Within hybrid DFT (HSE06), rhombohedral ZnMg3S3Se (R3m, No. 160) ((11-20)-plane biaxial strain: +0.5%) is found to have a theoretical band gap of 3.3 eV.

ScHfTaO6 (P42nm) (+4.5% uniaxial strain along [100]) was studied in CAM-B3LYP, where its theoretical band gap equals 8.2 eV.

Within hybrid DFT (HSE06), monoclinic CsKAuP (P21/m, No. 11) (P = 4 GPa) is found to have a theoretical band gap of 1.3 eV.

Within HSEsol, Mg2Au2Ga (C2/m) is found to have a theoretical band gap of 0.0 eV.

orthorhombic MoRh2 (Cmcm, No. 63) was studied in optB88-vdW, where its theoretical band gap equals 0.0 eV. Experimentally, MoRh2 (ε, hexagonal, P63/mmc) has a band gap of 0 eV (a metal, no gap).

Within evGW0@r2SCAN, triclinic ScAl4Sb3P2 (P1, No. 1) is found to have a theoretical band gap of 1.8 eV.

Within HISS+SOC, orthorhombic Sc2Si3 (Imm2, No. 44) (constrained to the Y2Si3 lattice) is found to have a theoretical band gap of 0.0 eV.

Within DFT (LDA), orthorhombic In3GaAl2As6 (Pmm2, No. 25) is found to have a theoretical band gap of 0.4 eV.

Within hybrid DFT (HSE06), tetragonal SiS2 (I-42d) (+0.8% biaxial strain in the (100) plane) is found to have a theoretical band gap of 4.3 eV.

hexagonal Ba2CaCl6 (P-62m, No. 189) was studied in PBE0-1/3+SOC, where its theoretical band gap equals 6.8 eV.

Within DFT (r2SCAN), tetragonal YZr2N3 (I4/mmm, No. 139) ((001)-plane biaxial strain: +0.5%) is found to have a theoretical band gap of 0.0 eV.

Within evGW0@PBEsol, tetragonal GeO2 (I4/m, No. 87) is found to have a theoretical band gap of 5.6 eV. In experiments on GeO2 (amorphous), the optical gap is 5.63 eV.

rhombohedral V2MoN3 (R32, No. 155) (constrained to the Ta2MoN3 lattice) was studied in PBEsol+DMFT, where its theoretical band gap equals 0.0 eV.

Within hybrid DFT (HSE06), monoclinic NaInZrSe3 (P21/m, No. 11) is found to have a theoretical band gap of 0.9 eV.

Within hybrid DFT (HSE06), orthorhombic LaAgInGa2 (Imm2, No. 44) is found to have a theoretical band gap of 0.0 eV.

rhombohedral SnSiO3 (R-3, No. 148) was studied in GW (G0W0@HSE06), where its theoretical band gap equals 3.7 eV.

Within SG4, monoclinic IrPdIn (C2/m, No. 12) is found to have a theoretical band gap of 0.0 eV.

Within DFT (LDA), tetragonal MgCuZnCdSe4 (I-4, No. 82) is found to have a theoretical band gap of 0.0 eV.

tetragonal RbMg4P2As (P4/mmm, No. 123) (+1.2% axial strain in the [100] direction) was studied in DFT (r2SCAN), where its theoretical band gap equals 1.5 eV.

orthorhombic Zr4RuCu (Cmmm, No. 65) ((100)-plane biaxial strain: -1%) was studied in DFT-PBEsol, where its theoretical band gap equals 0.0 eV.

Within r2SCAN+D3(BJ), monoclinic C2H6Zn (P21/c, No. 14) is found to have a theoretical band gap of 4.7 eV.

trigonal Ta2Nb3VC6 (P3m1, No. 156) was studied in hybrid DFT (HSE06), where its theoretical band gap equals 0.0 eV.

Within HSE03, monoclinic In5N2PSbAs (Cm, No. 8) is found to have a theoretical band gap of 0.0 eV.

MnAlGe (Pnma) was studied in HSEsol, where its theoretical band gap equals 1.6 eV. In experiments on MnAlGe (P4/nmm), the band gap is 0 eV (metallic, no gap).